| crystal | space group | system | measured | functional | remark | result |
|---|---|---|---|---|---|---|
| L21 HfPd2Al | - | - | a = 6.367 Å (295 K, powder X-ray diffraction) | r²SCAN | - | lattice constant a 6.379 Å; density 10.71 g/cm³; mean distance to the nearest neighbour 2.762 Å; shortest distance between two atoms 2.762 Å |
| cubic TaCo4Ag | F-43m, #216 | neutral O_i defect, 24-atom cell | - | r²SCAN | - | density of states within about 0.4 eV of the Fermi level 0.836 states/eV per atom; spin polarisation near the Fermi level -46.99 %; net spin moment of the cell 22.73 μB; largest spin moment on one atom 1.778 μB |
| delta-Pd2Al3 (10-10) | - | 14.6 Å film | - | v2-sregTM | - | calculated band gap 0.00 eV |
| monoclinic CaLaAgSe3 (010) | P2_1/m, #11 | 8.3 Å film | - | N12-SX | - | ionization potential 6.16 eV |
| tetragonal GaAl4P4As | I-4, #82 | Si_P defect, 1 in 16 | - | r²SCAN | - | lattice constant a 8.739 Å; lattice constant c 5.521 Å; mean distance from the doped site to its 4 nearest neighbours 2.413 Å; change in volume per atom 0.669 % |
| Ba3Cu6Si2Ge | C2/m | - | - | DFT-LDA | - | density of states within about 0.4 eV of the Fermi level 0.437 states/eV per atom |
| TiNb4TaC6 | P1 | - | - | r2SCAN+SOC | - | density of states within about 0.4 eV of the Fermi level 0.323 states/eV per atom |
| monoclinic Mn2Pd6Ag (100) | C2/m, #12 | 8.2 Å film | - | WC | not the ground state | work function 4.36 eV |
| monoclinic Ti5Nb5Si6 | Cm, #8 | neutral V_Si defect (site 2 of 4), 48-atom cell, from the pure elements | - | GGA-PBEsol | - | formation energy 3.83 eV |
| kesterite-type Cu2ZnGeS4 | - | Na_Zn defect, 1 in 4 | - | r²SCAN | - | substitution energy 0.32 eV |
| hexagonal Y3NiSn5 (10-10) | P-62m, #189 | 19.9 Å film | - | MACE-MPA-0 (machine-learned potential) | - | surface energy 0.64 J/m2 |
| Ti4Ir2Co | R-3m | - | - | HSE | - | calculated band gap 0.00 eV |
| Y2TeS | R3m | (11-20) surface, 4.0 Å film | - | MS-PBEl | - | work function 3.26 eV |
| Y2PdAs2 | P63mc | (11-20) surface, 6.4 Å film | - | HISS | doubtful: this k-mesh is coarse for a metal | electron affinity 3.74 eV |
| tetragonal ZrTi3Fe4 | P4/mmm, #123 | - | - | r2SCAN-L | doubtful | density of states within about 0.4 eV of the Fermi level 0.523 states/eV per atom |
| cubic CuSn2 (311) | Fm-3m, #225 | 9.6 Å film | - | HSE | doubtful: it includes the strain energy of another functional's geometry | surface energy 0.55 J/m2 |
| triclinic VS2N3Br2 | P-1, #2 | neutral S_N defect (site 2 of 3), 32-atom cell | - | r2SCAN+D3(BJ) | doubtful: differences from other cells or methods may come from unequal k-meshes, smearings or other settings | largest spin moment on one atom 0.947 μB |
| tetragonal CaLa2SbN | P4/mmm, #123 | neutral O_i defect, 30-atom cell | - | DFT-LDA | - | density of states within about 0.4 eV of the Fermi level 0.589 states/eV per atom |
| Mn3Fe4 | I4/mmm | - | - | MEAM (force field) | - | lowest optical phonon at the zone centre (negative if imaginary) 113.2 cm⁻¹ |
| orthorhombic AgCu5Sn2 | Pmm2, #25 | Sb_Sn defect (site 2 of 2), 25% Sb | - | BEEF-vdW | - | density of states within about 0.4 eV of the Fermi level 0.261 states/eV per atom |
| cubic CuSnSb | F-43m, #216 | Zn_Cu defect, 1 in 8 | - | HSE | doubtful: it includes the strain energy of another functional's geometry | substitution energy 0.33 eV |
| tetragonal BaH5O3Br | P4/nmm, #129 | - | a = 4.557, c = 11.718 Å (diffraction) | r2SCAN+D3(BJ) | - | lattice constant a 4.556 Å; lattice constant c 11.66 Å |
| rhombohedral MnBi2FeO6 | R-3, #148 | - | - | GGA-PBEsol | - | formation energy -1.40 eV/atom |
| monoclinic Na2LaSbTeS3 | Pm, #6 | - | - | PET-OMAD-S (machine-learned potential) | - | elastic Debye temperature 202.4 K |
| cubic Ni3Si | Pm-3m, #221 | Ti_Si defect, 1 in 8 | - | r²SCAN | - | substitution energy 0.10 eV |
| monoclinic TiAu9 | C2/m, #12 | Cd_Au defect (site 2 of 5), 1 in 27 | - | GAM | doubtful: it includes the strain energy of another functional's geometry | substitution energy -0.36 eV |
| tetragonal TiNbV (110) | P4/nmm, #129 | 4.5 Å film | - | SCAN+rVV10 | - | work function 4.49 eV |
| tetragonal VNi2Al3 | P4/mmm, #123 | neutral Vac_Al defect (14-fold site), 24-atom cell, from the pure elements | - | GGA-PBEsol | - | formation energy 2.84 eV |
| orthorhombic K3NbSe2Te2 (110) | Fmm2, #42 | 20.2 Å film | - | r2SCAN+D3(BJ) | - | ionization potential 5.39 eV |
| Sr6PtBi2 | P-62m | - | - | GGA-PBEsol | - | volume 35.2 Å³/atom |
| orthorhombic Ca8BiSbTe4Br2 | C222, #21 | - | - | PET-MAD-S 1.6+D3(BJ) (machine-learned potential) | - | shear modulus (Hill average) 25.11 GPa; Young's modulus (Hill average) 61.40 GPa; highest zone-centre vibration of the computed cell 234.4 cm⁻¹; energy of mixing from Ca4BiTe2Br and Ca4SbTe2Br in the Cccm structure 0.736 meV/atom; Poisson's ratio (Hill average) 0.223; longitudinal speed of sound in a polycrystal 4.008 km/s |
| tetragonal NaMoIn2F6 | P4/mmm, #123 | - | - | GGA-PBEsol | - | magnetic moment 0.30 μB/atom |